At the DFT (PBEsol) level, ordered Mg₀.₅Zn₀.₅ (space group Pmma) shows a bulk modulus B of 67 GPa.
According to PET-OMat-S (machine-learned potential), NiAl2In (space group P2/m) has a bulk modulus B of 87 GPa.
According to r2SCAN meta-GGA, InAlPAs (space group Pmm2) has a bulk modulus B of 73 GPa.
According to MACE-MPA-0 (machine-learned potential), TaNb3N4 (space group Fmm2) has a bulk modulus B of 408 GPa.
According to DFT (PBE), Li₃InGa (space group R3m) has a bulk modulus B of 35 GPa.
At the PET-OMAD-S (machine-learned potential) level, Lu₃ScAu₄Sn₄ (space group P-43m) shows a bulk modulus B of 90 GPa.
At the PET-OMat-S (machine-learned potential) level, In₂Ga₅P₅As₂ (space group R3m) shows a bulk modulus B of 64 GPa.
According to DFT (PBE), TaTiAl₈ (space group P2/m) has a bulk modulus B of 98 GPa.
According to DFT (PBE), AgBiO₂ (space group R-3m) has a bulk modulus B of 87 GPa.
According to MACE-MPA-0 (machine-learned potential), FeNi₆In (space group P4/mmm) has a bulk modulus B of 174 GPa.
According to MACE-MPA-0 (machine-learned potential), InAlBN3 (space group Cm) has a bulk modulus B of 145 GPa.
At the PET-OMAD-S (machine-learned potential) level, TiSnS₄ (space group Imma) shows a bulk modulus B of 42 GPa.
At the PET-MAD-S 1.6 (machine-learned potential) level, Au₃AlGa₂Te₆ (space group Cm) shows a bulk modulus B of 49 GPa.
According to PBE+D3(BJ), InGaAl₂P₄ (space group R3m) has a bulk modulus B of 80 GPa.
According to PET-OMAD-S (machine-learned potential), rock-salt lead monotelluride (space group Fm-3m) has a bulk modulus B of 40 GPa. When it is measured, the bulk modulus is 40.1 GPa.
According to PET-OMat-S (machine-learned potential), Ti2NbN3 (space group I4/mmm) has a bulk modulus B of 273 GPa.
At the MACE-MPA-0 (machine-learned potential) level, CrTiHfN₃ (space group Imm2) shows a bulk modulus B of 218 GPa.
At the DFT (PBE) level, ordered Sn₀.₇₅Si₀.₂₅C (space group P-43m) shows a bulk modulus B of 142 GPa.
According to DFT (PBE), cubic BaTiO3 (space group Pm-3m) has a bulk modulus B of 162 GPa. When it is measured, the bulk modulus is 200 GPa (cubic perovskite).
According to MACE-MPA-0 (machine-learned potential), PtInSn (space group Pmmn) has a bulk modulus B of 84 GPa.
According to DFT (PBEsol), HfMoNi2Si8 (space group P2/m) has a bulk modulus B of 153 GPa.
According to DFT (PBE), ordered Sc₀.₆Ga₀.₄N (space group Immm) has a bulk modulus B of 199 GPa.
At the PET-OMat-S (machine-learned potential) level, GaBSbP (space group I2₁2₁2₁) shows a bulk modulus B of 85 GPa.
According to EAM (force field), CoCu3 (space group Pm-3m) has a bulk modulus B of 129 GPa.
At the PET-MAD-S 1.6 (machine-learned potential) level, Hf₃TiMo₂N₆ (space group P-62m) shows a bulk modulus B of 255 GPa.
At the PET-OMAD-S (machine-learned potential) level, rock-salt SrTe (space group Fm-3m) shows a bulk modulus B of 33 GPa. Measurements on it find a bulk modulus of 40 GPa (powder, high-pressure X-ray diffraction).
According to MEAM (force field), Mn₂Fe₅Co (space group C2/m) has a bulk modulus B of 177 GPa.
At the PET-OMat-S+D3(BJ) (machine-learned potential) level, Cs2Ge2I2ClBr3 (space group P1) shows a bulk modulus B of 13 GPa.
According to Stillinger-Weber (force field), Cd5S4Te (space group R3m) has a bulk modulus B of 58 GPa.
At the DFT-LDA level, ScGaIn2O6 (space group R3) shows a bulk modulus B of 195 GPa.
According to PBEsol+U, Ca₂CrWO₈ (space group I-4m2) has a bulk modulus B of 78 GPa.
According to SevenNet-0 (machine-learned potential), Mg3CdH8 (space group Cmmm) has a bulk modulus B of 43 GPa.